First-principles data

According to DFT-PBEsol, Mo₃Ni (Pm-3m, #221) has a lowest zone-center optical phonon frequency (negative if imaginary) of 191.2 cm⁻¹.
At the DFT (LDA) level, YAg3Si2 (P6/mmm) (remark: doubtful: it includes the strain energy of another functional's geometry) shows a formation energy of -0.13 eV per atom.
At the MACE-MPA-0 (machine-learned potential) level, ordered Sn₀.₂Si₀.₈C (P3m1, #156) shows a Hill shear modulus of 125.9 GPa, an E_VRH of 310.4 GPa, an elastic constant C11 of 379.4 GPa, an elastic constant C12 of 102.5 GPa, an elastic constant C13 of 81.79 GPa and an elastic constant C33 of 450.1 GPa.
According to CHGNet 0.3.0 (machine-learned potential), SrCo2O3 (Cmmm) (remark: doubtful: it relaxed to a cell whose proportions differ from the given one's by over 8%) has a Hill shear modulus of 13.32 GPa, an E_VRH of 37.05 GPa, a νH of 0.391, a polycrystalline longitudinal sound velocity of 3.829 km s⁻¹, a polycrystalline transverse sound velocity of 1.619 km s⁻¹ and a ΘD (elastic) of 227.2 K.
At the DFT-PBEsol level, Ga5P2AsSb2 (Cm) (-4.5% uniaxial strain along [001], other dimensions held) shows a computed minimum direct band gap of 0.383 eV.
According to PET-OMat-S (machine-learned potential), TlAg₂PS₄ (I-42m, #121) (remark: without LO-TO splitting) has a highest Γ-point phonon frequency of 487 cm⁻¹.
At the DFT (r2SCAN) level, Li₂MgPb (Fm-3m, #225) shows a mean atomic volume of 19.4 Å³/atom. Experiment gives it a volume of 19.49 Å³/atom (diffraction).
At the DFT-PBE level, an ultrathin sheet of TaWS₄ (+1.5% in-plane uniaxial strain perpendicular to the shortest lattice vector, other dimensions fixed) shows a WF of 5.82 eV.
At the PBE+D3(BJ) level, AuGaSSe (R3m, #160) shows a density ρ of 6.704 g cm⁻³, an average nearest-neighbor distance of 2.366 Å, a lattice parameter a of 4.095 Å, a unit cell dimension c of 19.33 Å and a mean distance d_avg of the 4 nearest atoms from the Ga site of 2.475 Å.
According to DFT (r2SCAN), ScGaO₃ (R3c, #161) (remark: doubtful: it includes the strain energy of another functional's geometry) has a formation energy of -2.94 eV per atom.
At the MACE-MPA-0+D3(BJ) (machine-learned potential) level, cubic boron antimonide shows a Hill shear modulus of 56.65 GPa, an E_VRH of 149.8 GPa, an elastic constant C11 of 194.2 GPa, an elastic constant C12 of 113.0 GPa, an elastic constant C44 of 70.86 GPa and a νH of 0.322.
At the DFT (r2SCAN) level, an ultrathin sheet of Bi₂Ga₄Se₆Te₃ (at the lattice parameters of Bi₂Sb₄Se₆Te₃) shows an E_vac − E_VBM of 5.90 eV.
According to DFT-PBE, ordered TiGa₀.₅Al₀.₅ (Pmmm, #47) ((001) biaxial strain, ε = -2%) has an out-of-plane strain normal to (001) of 1.860 %.
At the DFT-PBEsol level, lead scandium niobate (P4/mmm, #123) shows a mean atomic volume of 13.3 Å³/atom.
At the PBE+D3(BJ) level, Sn4GeS5Se5 (P3m1) (-3% biaxial strain in the (0001) plane) shows a mean atomic volume of 22.5 Å³/atom.
According to PET-OMAD-S (machine-learned potential), CaHfTa2O8 (P2) (-1.6% uniaxial strain along [001]) has a mean atomic volume of 12.2 Å³/atom.